Calculated properties

monoclinic CrMoNb2N4 (space group Pm), neutral nitrogen vacancy (next to 3 Cr and 3 Nb), 32 atoms per supercell; r²SCAN+rVV10; electronic DOS in a window of about ±0.4 eV centered on the Fermi energy: 0.324 states/eV per atom; spin polarisation near the Fermi level: -1.90 %; total magnetization of the cell: 0.212 Bohr magnetons; largest single-site spin moment (m_max): 2.615 Bohr magnetons
orpiment (arsenic trisulfide), antimony incorporated on the sulfur sublattice (site 1 of 3), 1 in every 24 substituted; rVV10; calculated widest gap in the density of states around E_F: 0.744 eV; calculated HOMO-LUMO gap: 0.237 eV [experimental value: undoped As2S3 (monoclinic, P21/c): band gap = 2.5 eV]
orthorhombic ordered Cu2MgSi0.5Ge0.5Se4 (space group Amm2); DFT (PBEsol); E_form: -0.5 eV per atom
tetragonal niobium tetrafluoride (NbF4) (space group I4/mmm); rVV10 (remark: doubtful: the average over energy may be far from the value at the Fermi level itself, and can even change the other way); electronic DOS in a window of about ±0.2 eV centered on the Fermi energy: 0.662 states/eV per atom
Si7C (space group I-42m), (100) surface, 12.9 Å film; TASK; calculated smallest valence-to-conduction band gap at the same k-point: 0.241 eV
tetragonal CuPS3 (space group P42/mnm), tin incorporated on the phosphorus sublattice, 1 in every 8 substituted; HSE06 hybrid DFT; calculated widest gap in the density of states around E_F: 2.163 eV; calculated HOMO-LUMO gap: 0.000 eV [experimental value: undoped CuPS3 (P42/mnm): band gap = 2.2 eV (298 K, UV-vis diffuse reflectance)]
9R-barium metasilicate; HSE06 hybrid DFT; orientationally averaged effective hole mass (harmonic average): 1.853 m_e
rhombohedral HfMgAs2 (space group R-3m); rev-vdW-DF2 (remark: doubtful: it includes the strain energy of another functional's geometry); E_form: -0.8 eV per atom
KCaBr3 (space group R-3), neutral Ca vacancy, 30-atom cell; r2SCAN meta-GGA; total magnetization of the cell: 1.999 Bohr magnetons; largest single-site spin moment (m_max): 0.246 Bohr magnetons
BiSb3Te6 (space group Imm2), (100) surface, 8.7 Å film; r2SCAN meta-GGA; work function: 4.4 eV
MgCdZn2Te4 (space group Pm), neutral Zn vacancy (site 1 of 2), 32-atom cell, from the pure elements; PET-OMat-S (machine-learned potential); ΔE_f: 2.2 eV
NbMo4 (space group I4/m), (100) surface, 3.5 Å film; PBEsol+DMFT; largest long-lived d-shell local moment in the paramagnetic state: 0.170 Bohr magnetons; largest instantaneous d-shell moment m_inst: 1.789 Bohr magnetons; m*/m_band: 1.137
Cd2HgZn3Se6 (space group Cm); evGW0@r²SCAN; calculated widest gap in the density of states around E_F: 1.369 eV; calculated HOMO-LUMO gap: 1.369 eV
InCu5Au6, film with its surfaces parallel to the (001) planes, ~13 Å slab cut parallel to the {110} planes of the cubic parent structure; HSE06 hybrid DFT; electronic DOS in a window of about ±0.2 eV centered on the Fermi energy: 0.214 states/eV per atom
trigonal Au3CsS2 (space group P-3m1), chlorine incorporated on the sulfur sublattice, 1 in every 12 substituted; r2SCAN meta-GGA; substitutional energy: 0.7 eV
CsNaHgS2 (space group C2/m), neutral Na vacancy, 30-atom cell; r2SCAN meta-GGA; total magnetization of the cell: 1 Bohr magnetons; largest single-site spin moment (m_max): 0.143 Bohr magnetons
monoclinic SnIrS4 (space group P2/m), nanosheet, number of layers: 2; r²SCAN+D3(BJ) (remark: doubtful: the cells may differ in a second way, such as a distortion that only some of them made, so their differences needn't come from the stated change); calculated bandgap: 0.6 eV
Mn2PdAu3 (space group Cmmm); PBEsol+DMFT; largest long-lived d-shell local moment in the paramagnetic state: 3.976 Bohr magnetons; largest instantaneous d-shell moment m_inst: 4.050 Bohr magnetons
YInO3 (space group P63cm), V substituting for In, 1 in 6; vdW-DF-cx; total magnetization of the cell: 1.938 Bohr magnetons; largest single-site spin moment (m_max): 1.735 Bohr magnetons
rhombohedral Ni8HfY3 (space group R3m), neutral yttrium vacancy (next to 12 Ni and 4 Y), relative to the pure elements, supercell of 36 atoms; HSE06 hybrid DFT (remark: doubtful: it includes the strain energy of another functional's geometry); ΔE_f: -1.0 eV
monoclinic NiIrZr2Ge4 (space group Pm); r2SCAN meta-GGA; electronic DOS in a window of about ±0.4 eV centered on the Fermi energy: 0.366 states/eV per atom
monoclinic ordered Sc0.2In0.4Al0.4N (space group Cm); HSE06 hybrid DFT; calculated density: 5.091 g/cm³; avg. NN distance r_NN: 1.979 Å; a: 10.93 Å; b-axis lattice constant: 3.315 Å; unit cell dimension c: 8.206 Å; β angle of the conventional unit cell: 119.0 °
ullmannite-type IrSbSe, (001) surface, 9.3 Å slab; DFT (PBEsol); ionization potential: 4.9 eV
Au3Ag2Sn2 (space group C2/m), (001) surface, 12.7 Å film; r2SCAN meta-GGA; electronic DOS in a window of about ±0.2 eV centered on the Fermi energy: 0.274 states/eV per atom